Simulation summary

formula	space group	case	theory	remark	theoretical minimum direct band gap [eV]	expt.
Li2TaNbO6	P4/m	-	GW (G0W0@PBE)	-	3.451	-
Zn6SSe3Te2	P3m1, trigonal	at 4.5 GPa	GLLB-SC	-	1.055	-
Sc5GaN6	C2/m, monoclinic	-	DFT-r2SCAN	-	1.207	-
tetragonal PbTiO3	P4mm	+1.6% biaxial strain in the (110) plane	GW (G0W0@PBE)	-	4.018	-
GeSnO2	-	two-dimensional crystal	HSE06@PBE	-	3.848	-
β-TaNO	P21/c, monoclinic	+1.6% biaxial strain in the (010) plane	WC	-	2.236	unstrained TaNO (P21/c): smallest direct gap = 2.67 eV (powder, optical)
FeSi-type OsSi	P213, cubic	-	HSE06@PBE	-	1.112	band gap = 0.34 eV (direct)
wurtzite GaAs	P63mc	-	GW (G0W0@PBE)	-	0.584	GaAs (cubic, F-43m): band gap = 1.4 eV (298 K)
Zn2NBr	-	two-dimensional crystal, -2% biaxial strain in its plane	HSE06@PBE	-	1.777	-
AlSb	F-43m	+3% biaxial strain in the (111) plane	GW (G0W0@PBE)	-	1.549	unstrained AlSb (F-43m): smallest direct gap = 2.22 eV
InGaSSe	-	two-dimensional crystal	DFT-HSE06	-	2.460	-
MgCdZnS3	P3m1, trigonal	-	DFT (LDA)	-	1.376	-
GeSn5N8	Pm, monoclinic	+1.5% shear strain between [001] and [010]	HSE06@PBE	doubtful: the cell may not be fully relaxed	1.210	-
BaSrF2I2	R-3m	-	DFT-PBE	-	2.661	-
WMoO4	P-6m2, hexagonal	+2% biaxial strain in the (0001) plane, other dimensions held	PBE+D3(BJ)	doubtful: the gap is so narrow that the bands may be crossed or inverted	1.163	-
layered LiCoO2	R-3m, rhombohedral	-	GW (G0W0@PBEsol)	-	1.721	-
příbramite (CuSbSe2)	Pnma, orthorhombic	-1.5% biaxial strain in the (001) plane	DFT-HSE06	-	1.277	-
Al8P3As5	Pm, monoclinic	-3.6% uniaxial strain along [001]	HSE06@PBE	-	1.849	-
Cd2HgZnS4	P3m1, trigonal	-	GW (G0W0@PBE)	-	1.272	-
InP	R-3m, rhombohedral	-	HSE06@PBE	-	1.231	InP (F-43m): band gap = 1.35 eV (300 K)
CdZnSSe	P3m1, trigonal	-	DFT-HSE06	-	1.605	Cd0.5Zn0.5S0.5Se0.5 (wurtzite, P63mc): band gap = 2.43 eV (film, 300 K, optical transmission)
CaInAs	P3m1, trigonal	-	RPBE	-	0.666	-
rock-salt CaS	Fm-3m, cubic	+2% uniaxial strain along [001], other dimensions held	GW (G0W0@LDA)	-	5.129	unstrained CaS (NaCl type, Fm-3m): smallest direct gap = 5.34 eV (single crystal, 2 K, direct gap at X point)
Sc2Ge2Te5	P-3m1, trigonal	at 8 GPa	GW (G0W0@PBE)	-	0.464	-
Ba2ZrHfO6	Fm-3m, cubic	-	WC	-	3.281	-
layered hexagonal AlN	P63/mmc	+1.2% uniaxial strain along [0001]	B3LYP	-	5.078	AlN (F-43m): smallest direct gap = 5.93 eV (film, spectroscopic ellipsometry)
ScAlN2	I41/amd, tetragonal	-	WC	-	0.992	-
sphalerite (ZnS)	-	-3.6% biaxial strain in the (001) plane, other dimensions held	DFT-PBE	-	2.289	unstrained ZnS (cubic, F-43m): band gap = 3.8 eV (single crystal)
BaAlSiH	P3m1, trigonal	-	GW (G0W0@PBE)	-	1.649	-
In5AlP6	P-4m2, tetragonal	+2.4% uniaxial strain along [001]	HSE06@PBE	-	1.316	-
AgBiS2	R-3m	-	PBE0@PBE	-	2.308	-
chalcopyrite CuGaSe2	I-42d, tetragonal	+2.4% biaxial strain in the (001) plane, other dimensions held	DFT-r2SCAN	-	0.349	unstrained CuGaSe2 (chalcopyrite, I-42d): band gap = 1.68 eV (300 K)